compound; space group; case; theory; remark; computed VBM–CBM gap [eV]; measured
MgNi2La; R-3m; constrained to the LaNi2In lattice; HSE06 hybrid DFT; -; 0.00; -
ZnCd2Mg3O6; Amm2; -; DFT-LDA; -; 0.80; -
Zn2CsBO3Cl2; R32; biaxial ε_∥ = -1%, (0001) plane; HSE06 hybrid DFT; -; 5.53; -
Nb3VC2Si2; Pm; -; r2SCAN meta-GGA; -; 0.00; -
A15 AuV3; -; under biaxial strain of +1.6% in the (110) plane, other dimensions fixed; HSE06 hybrid DFT; -; 0.00; unstrained AuV3 (A15, Pm-3n): band gap = 0 eV (a metal, no gap)
MoCdSr2O6; I4/m; -; r2SCAN meta-GGA; -; 2.67; -
MgRbN3O6; R3; constrained to the CsMgN3O6 lattice; DFT (PBEsol); -; 2.68; -
ordered W0.75Mo0.25S0.5Se1.5; Pmm2; -; HSE06+D3(BJ); -; 1.22; -
TaZrN2; Pmc21; -; HSE06 hybrid DFT; -; 0.00; -
ordered CsCd0.5Hg0.5Sb; P-6m2; constrained to the Rb2CdHgSb2 lattice; HSE06 hybrid DFT; -; 0.00; -
GaNi2Pd; P4/mmm; biaxial ε_∥ = +0.8%, (110) plane; HSE06 hybrid DFT; doubtful: it relaxed to a cell whose proportions differ from the given one's by over 8%; 0.00; -
MgTe; F-43m; -; SOGGA; -; 2.34; band gap = 3.6 eV
Hf2Mo3VC6; P3m1; on the lattice of Hf2Ta3VC6; HSE06 hybrid DFT; -; 0.00; -
Ga2B3As3Sb2; Imm2; -; r2SCAN+D4; -; 0.00; -
ReV3; P4/mmm; -; HSE06 hybrid DFT; -; 0.00; ReV3 (A15, Pm-3n): band gap = 0 eV (a metal, no gap)
InMnGaF6; P312; -3% biaxial strain in the (0001) plane; HSE06 hybrid DFT; doubtful: two programs disagree under PBEsol; 4.51; -
Zn2Hg4Se3S3; P1; on the lattice of Cd2Hg4Se3S3; HISS+SOC; -; 1.04; -
Ni2La3; Fmmm; -; HSE06 hybrid DFT; -; 0.00; -
TaAs; Immm; on the lattice of TaSi; HSE06 hybrid DFT; -; 0.00; -
B4P2AsSb; R3m; at 12 GPa; HSE06 hybrid DFT; -; 0.71; -
Mg5Se3Te2; R3m; -; r2SCAN meta-GGA; -; 2.31; -
SnBaNa2O4; I-42m; -; r2SCAN+D3(BJ); -; 3.25; -
Sn2AuNi; P-3m1; -; HSE06 hybrid DFT; -; 0.00; -
KAsS2; P-3m1; -; HSE06 hybrid DFT; -; 1.36; -